DFT results

Crystal & Symmetry & System & Method & Remark & net magnetic moment μ [μB per atom] & experiment \\
\hline
ScCo & Pm-3m & - & PBEsol & - & 0.0 & - \\
Co3Ga & I4/mmm & (100) surface, 3.6 Å film & HSE06 & - & 1.4 & - \\
Mn$_2$Au$_4$Pd$_3$ & C2/m & - & TASK & not the ground state & 1.0 & - \\
UBiTe & P4/nmm & - & r2SCAN & - & 0.9 & saturation moment per atom = 0.7333 μB (single crystal, along c, 2 K, VSM magnetisation against field) \\
Co4V2SiGe3 & Amm2 & - & PBEsol & doubtful: the cells may be in different spin or electronic states, so their differences needn't come from the stated change & 0.0 & - \\
V$_2$MnPd$_6$(1 0 0) slab & C2/m & 8.1 Å thin film & r2SCAN & - & 1.0 & - \\
CsRbGd2Se4 & P2/m & - & MS-PBEl & - & 1.8 & - \\
Fe$_5$Co$_6$Si(0 0 1) slab & Immm & 5.9 Å thin film & HSE12s & - & 2.2 & - \\
PtFeO$_2$ & R$\bar{3}$m & - & r2SCAN-L & - & 1.0 & - \\
TlMnCl$_3$ & Pnma & - & EV93 & - & 1.0 & - \\
YbFe$_4$Ge$_2$(1 0 0) slab & P4$_2$/mnm & 7.1 Å thin film & HSE06 & - & 1.4 & - \\
CoPt$_2$ & Cmcm & - & LDA & - & 0.8 & - \\
MnGaSn & - & (001) surface slab, ca. 12 Å thick, outermost tin exchanged for zinc & PBEsol & - & 0.7 & - \\
RhNi3 & Pm-3m & - & LDA & - & 0.5 & - \\
CoNi$_2$Al$_2$ & - & (10$\bar{1}$1) surface slab, about 9 Å thick, orientation given in the ordered crystal's axes, with silicon in place of the outermost aluminum & PBEsol & - & 0.1 & - \\
Ti$_6$WO$_{12}$(11$\bar{2}$0) slab & R$\bar{3}$ & 9.0 Å thin film & r2SCAN & - & 0.2 & - \\
KMnSbI$_6$(11$\bar{2}$0) slab & P312 & 15.1 Å thin film & HISS & - & 0.6 & - \\
Fe$_7$Co$_2$ & P$\bar{3}$m1 & - & HSE06 & - & 2.6 & - \\
RuNi$_5$(0 0 1) slab & Pmmn & 10.0 Å thin film & r2SCAN & - & 1.0 & - \\
HfNb$_2$Si$_2$ & - & (100) surface slab, about 10 Å thick, orientation given in the ordered crystal's axes, with titanium in place of the outermost niobium & HSE06 & - & 0.3 & - \\
CaCoF$_4$(0 0 1) slab & I4$_1$/a & 10.9 Å thin film & HISS & - & 0.5 & - \\
ordered Mn$_3$Si$_{0.5}$Ge$_{0.5}$C & I$\bar{4}$2m & - & BEEF-vdW & doubtful & 0.2 & - \\
NbMnRuIr(1 1 0) slab & F$\bar{4}$3m & 8.7 Å thin film & r2SCAN & - & 1.1 & - \\
RhCo$_3$Pt & R3m & - & PBEsol & - & 1.2 & - \\
La2FeO4 & I4/mmm & - & HSE06 & doubtful: the run may have ended in a false, metastable or unconverged electronic or spin state & 0.3 & - \\
Nb$_4$CrN$_5$(1 0 0) slab & I4/m & 3.4 Å thin film & r2SCAN & doubtful & 0.3 & - \\
MnSbS$_2$Cl(0 1 0) slab & Pnma & 5.7 Å thin film & r2SCAN+rVV10 & not the ground state & 1.0 & - \\
Ag$_2$PdCoF$_6$ & P$\bar{1}$ & - & PBEsol & - & 0.3 & - \\
Fe$_5$PtPdNi$_3$(1 1 0) slab & P4mm & 7.3 Å thin film & PBEsol & - & 1.7 & - \\
CrAs$_2$(1 0 0) slab & C2/m & 15.3 Å thin film & r2SCAN & - & 0.3 & - \\
Ca2CrNbO6 & P21/c & (010) surface, 5.5 Å film & r2SCAN+rVV10 & not the ground state & 0.3 & - \\
BaVNiP$_2$ & I$\bar{4}$m2 & - & PBEsol & - & 0.2 & - \\